MACE-MPA-0 (machine-learned potential) predicts that PdIr3Si8 [Cmmm] has a bulk modulus of 177 GPa.

HSE06@PBE predicts that GeSi3O8 [P2/m, #10] has a calculated energy band gap of 5.92 eV.

DFT-r2SCAN gives the neutral point defect v_N (site 1 of 6) in YGaAl4N6 [Cm, #8] (relative to the pure elements, supercell of 36 atoms) (remark: doubtful: it includes the strain energy of another functional's geometry) a formation energy of 3.22 eV.

MACE-MPA-0 (machine-learned potential) predicts that Y6Fe3Cu [P-3, #147] has a G_VRH of 20.47 GPa, a VRH-averaged elastic modulus E of 54.48 GPa, a highest Γ-point phonon frequency of the simulation cell of 308.8 cm⁻¹, an Y3Cu2–Y3Fe2 mixing energy (P63/m endmembers as reference) of 39.2 meV per atom, a Hill-averaged Poisson ratio of 0.330 and a longitudinal wave speed c_L in a polycrystal of 3.834 km s⁻¹.

MACE-MPA-0+D3(BJ) (machine-learned potential) gives the point defect Bi_Se in beta-indium monoselenide (substituted fraction x = 1/16) a substitution energy of 1.66 eV.

DFT-PBE gives the (0 0 1) facet of HfZr2N3 [I4/mmm, #139] (20.6 Å thick film) a WF of 2.14 eV.

DFT-PBEsol gives the point defect Si_Ga (site 1 of 3) in Ga3AlN4 [Pm, #6] (substituted fraction x = 1/12) a substitution energy of 0.30 eV.

DFT-PBEsol predicts that the (1 0 0) facet of Na3VO4 (sodium orthovanadate) [I-42m, #121] (12.5 Å thick film) has a calculated energy band gap of 2.51 eV.

DFT-PBEsol gives the (101) surface of Pt2Si [I4/mmm] (9.8 Å film) a density of electronic states g(E) within roughly 0.2 eV on either side of the Fermi level of 0.279 states/eV per atom.

DFT-PBEsol predicts that AgCu6 [C2/m, #12] has a density of electronic states g(E) within roughly 0.2 eV on either side of the Fermi level of 0.295 states/eV per atom.

PBE+D3(BJ) gives a two-dimensional structure of rhombohedral antimony triselenide (3-layer slab) a VBM depth below vacuum of 5.08 eV. In the lab, Sb2Se3 (orthorhombic, Pbnm setting, Pnma) shows an ionisation energy of 5.13 eV ((100) face, XPS valence band edge and secondary electron cut-off).

DFT-r2SCAN gives HfTi3N4 [Pmmm, #47] a density of electronic states g(E) within roughly 0.4 eV on either side of the Fermi level of 0.377 states/eV per atom.